DFT results

[rev-vdW-DF2] pyrite-type cobalt ditelluride: volumetric mass density = 8.418 g cm⁻³, average nearest-neighbor distance = 2.587 Å, unit cell dimension a = 6.282 Å, minimum Co–neighbor distance d_min = 2.587 Å [measured: a = 6.318 Å (pyrite, synthesized under high pressure); CoTe2 (marcasite, Pnnm): density = 8 g/cm³ (from X-ray cell)]
[PBE] CaCd3Zn2O6 (space group P3m1): volumetric mass density = 5.347 g cm⁻³, average nearest-neighbor distance = 2.116 Å, unit cell dimension a = 3.552 Å, lattice parameter c = 34.34 Å, Ca-site bond length averaged over the 4 nearest neighbours = 2.214 Å
[PBEsol] spinel cadmium aluminum selenide: volumetric mass density = 5.051 g cm⁻³, average nearest-neighbor distance = 2.572 Å, unit cell dimension a = 10.82 Å, Al-site bond length averaged over the 6 nearest neighbours = 2.568 Å [measured: density = 5.13 g/cm³ (spinel, calculated from X-ray cell; phase made at 4.5 GPa and 400 C), a = 10.77 Å (spinel, phase made at 4.5 GPa and 400 C)]
[r2SCAN] Rh2O3(II)-type aluminium oxide: volumetric mass density = 4.081 g cm⁻³, average nearest-neighbor distance = 1.857 Å, unit cell dimension a = 7.012 Å, cell length b = 4.796 Å, lattice parameter c = 4.935 Å, Al-site bond length averaged over the 6 nearest neighbours = 1.924 Å [measured: Al2O3 (phase not stated): density = 3.97 g/cm³ (298 K, fiber)]
[PBE] PbSiGe2 (space group F-43m): volumetric mass density = 5.790 g cm⁻³, average nearest-neighbor distance = 2.538 Å, unit cell dimension a = 12.04 Å
[PBE] BaSrIn4Bi4 (space group P-3m1): volumetric mass density = 6.554 g cm⁻³, average nearest-neighbor distance = 3.060 Å, unit cell dimension a = 4.778 Å, lattice parameter c = 19.48 Å, Bi-site bond length averaged over the 3 nearest neighbours = 3.021 Å
[PBEsol] NbC (space group P3m1): volumetric mass density = 6.373 g cm⁻³, average nearest-neighbor distance = 1.846 Å, unit cell dimension a = 3.222 Å, lattice parameter c = 9.120 Å, average distance from the Nb site to the atoms in its nearest-neighbour shell = 2.105 Å [measured: NbC (fcc, Fm-3m): density = 7.8 g/cm³ (pyrolytic deposit)]
[PBEsol] ordered Cd0.5Hg0.5Te (space group P-4m2): volumetric mass density = 6.853 g cm⁻³, average nearest-neighbor distance = 2.815 Å, unit cell dimension a = 4.604 Å, lattice parameter c = 6.495 Å, Te-site bond length averaged over the 4 nearest neighbours = 2.817 Å
[PBE] hexagonal close-packed iridium: volumetric mass density = 21.89 g cm⁻³, average nearest-neighbor distance = 2.737 Å, unit cell dimension a = 2.747 Å, lattice parameter c = 4.462 Å, minimum Ir–neighbor distance d_min = 2.737 Å [measured: Ir (ccp, Fm-3m): density = 22.65 g/cm³ (293 K)]
[PBEsol] MgHg2ZnSe4 (space group I-42m): volumetric mass density = 6.317 g cm⁻³, average nearest-neighbor distance = 2.550 Å, unit cell dimension a = 5.926 Å, lattice parameter c = 24.15 Å
[rev-vdW-DF2] GeSc4Te7 (space group P-3m1): volumetric mass density = 5.433 g cm⁻³, average nearest-neighbor distance = 2.888 Å, unit cell dimension a = 4.128 Å, lattice parameter c = 23.73 Å, Sc-site bond length averaged over the 6 nearest neighbours = 2.942 Å
[r2SCAN] zinc-blende ZnS: volumetric mass density = 4.140 g cm⁻³, average nearest-neighbor distance = 2.333 Å, unit cell dimension a = 5.387 Å, S-site bond length averaged over the 4 nearest neighbours = 2.333 Å [measured: density = 4.1 g/cm³ (sphalerite), a = 5.41 Å (quoted from Landolt-Börnstein)]
[LDA] Sr2ScNbO6 (space group Amm2): volumetric mass density = 5.272 g cm⁻³, average nearest-neighbor distance = 2.083 Å, unit cell dimension a = 8.001 Å, cell length b = 5.664 Å, lattice parameter c = 5.687 Å, Sc-site bond length averaged over the 6 nearest neighbours = 2.037 Å
[PBE] Zn3As2 (space group P42/nmc): volumetric mass density = 5.434 g cm⁻³, average nearest-neighbor distance = 2.470 Å, unit cell dimension a = 8.441 Å, lattice parameter c = 11.87 Å, average distance from the As site to the atoms in its nearest-neighbour shell = 2.532 Å [measured: density = 5.578 g/cm³ (D5_9, tetragonal), a = 8.34, c = 11.78 Å (D5_9 type)]
[PBE] Zn5Sn (space group R32): volumetric mass density = 6.595 g cm⁻³, average nearest-neighbor distance = 2.682 Å, unit cell dimension a = 4.624 Å, lattice parameter c = 18.18 Å, Zn-site bond length averaged over the 12 nearest neighbours = 3.033 Å
[PBE] HfZr3O8 (space group C2/c): volumetric mass density = 7.000 g cm⁻³, average nearest-neighbor distance = 2.071 Å, unit cell dimension a = 7.228 Å, cell length b = 21.07 Å, lattice parameter c = 5.111 Å, β (conventional cell) = 135.0 degrees
[PBE] Ag2In (space group P6_3/mmc): volumetric mass density = 9.294 g cm⁻³, average nearest-neighbor distance = 2.833 Å, unit cell dimension a = 4.829 Å, lattice parameter c = 5.849 Å, average distance from the Ag site to the atoms in its nearest-neighbour shell = 3.069 Å
[PBE] dimanganese trisulfide (space group R-3c) (remark: not the ground state): volumetric mass density = 4.561 g cm⁻³, average nearest-neighbor distance = 2.278 Å, unit cell dimension a = 5.718 Å, lattice parameter c = 15.90 Å, Mn-site bond length averaged over the 6 nearest neighbours = 2.311 Å
[PBEsol] WSiO4 (space group I-4m2): volumetric mass density = 7.110 g cm⁻³, average nearest-neighbor distance = 1.822 Å, unit cell dimension a = 3.653 Å, lattice parameter c = 9.656 Å, W-site bond length averaged over the 6 nearest neighbours = 1.993 Å
[rev-vdW-DF2] CaSnCl4 (space group P4/nmm): volumetric mass density = 3.245 g cm⁻³, average nearest-neighbor distance = 2.750 Å, unit cell dimension a = 5.329 Å, lattice parameter c = 10.83 Å, Sn-site bond length averaged over the 5 nearest neighbours = 2.734 Å
[PBE] WAl (space group P4/mmm): volumetric mass density = 11.27 g cm⁻³, average nearest-neighbor distance = 2.721 Å, unit cell dimension a = 2.721 Å, lattice parameter c = 4.195 Å, W-site bond length averaged over the 12 nearest neighbours = 2.804 Å
[PBEsol] Au3In (space group Pm-3m): volumetric mass density = 16.35 g cm⁻³, average nearest-neighbor distance = 2.938 Å, unit cell dimension a = 4.154 Å, minimum Au–neighbor distance d_min = 2.938 Å
[PBEsol] BaAl2 (space group Fd-3m): volumetric mass density = 4.297 g cm⁻³, average nearest-neighbor distance = 3.138 Å, unit cell dimension a = 8.394 Å, Al-site bond length averaged over the 6 nearest neighbours = 2.968 Å [measured: a = 8.702 Å]
[PBEsol] Ni6SiTe2 (space group I4mm): volumetric mass density = 8.496 g cm⁻³, average nearest-neighbor distance = 2.447 Å, unit cell dimension a = 3.658 Å, lattice parameter c = 18.57 Å, average distance from the Te site to the atoms in its nearest-neighbour shell = 2.542 Å
[LDA] ordered Sc0.5In0.5N (space group Cm): volumetric mass density = 5.469 g cm⁻³, average nearest-neighbor distance = 2.091 Å, unit cell dimension a = 12.31 Å, cell length b = 3.517 Å, lattice parameter c = 8.077 Å, β (conventional cell) = 101.9 degrees
[PBE] AuGaSSe (space group R3m): volumetric mass density = 8.130 g cm⁻³, average nearest-neighbor distance = 2.642 Å, unit cell dimension a = 3.779 Å, lattice parameter c = 18.71 Å, Ga-site bond length averaged over the 6 nearest neighbours = 2.635 Å
[PBE] SiC3 (space group P-4m2): volumetric mass density = 3.296 g cm⁻³, average nearest-neighbor distance = 1.697 Å, unit cell dimension a = 2.803 Å, lattice parameter c = 4.112 Å, Si-site bond length averaged over the 4 nearest neighbours = 1.835 Å
[LDA] RbYAl8 (space group C2/m): volumetric mass density = 3.124 g cm⁻³, average nearest-neighbor distance = 2.713 Å, unit cell dimension a = 11.98 Å, cell length b = 4.350 Å, lattice parameter c = 8.550 Å, β (conventional cell) = 111.3 degrees
[PBE] Ir2Ni2GeSi (space group P-6m2): volumetric mass density = 13.02 g cm⁻³, average nearest-neighbor distance = 2.442 Å, unit cell dimension a = 4.020 Å, lattice parameter c = 5.488 Å, Ir-site bond length averaged over the 14 nearest neighbours = 2.703 Å
[PBE+D3(BJ)] ordered ReSe1.25Te0.75 (space group P3m1): volumetric mass density = 10.10 g cm⁻³, average nearest-neighbor distance = 2.584 Å, unit cell dimension a = 3.340 Å, lattice parameter c = 25.92 Å, Re-site bond length averaged over the 6 nearest neighbours = 2.595 Å
[PBEsol] caesium hexafluorosilicate (space group Fm-3m): volumetric mass density = 3.920 g cm⁻³, average nearest-neighbor distance = 2.033 Å, unit cell dimension a = 8.841 Å, Si-site bond length averaged over the 6 nearest neighbours = 1.710 Å [measured: a = 8.88 Å (K2PtCl6 type)]
[PBE+D3(BJ)] NbReS2Se2 (space group P3m1): volumetric mass density = 7.324 g cm⁻³, average nearest-neighbor distance = 2.467 Å, unit cell dimension a = 3.317 Å, lattice parameter c = 11.93 Å, Nb-site bond length averaged over the 6 nearest neighbours = 2.519 Å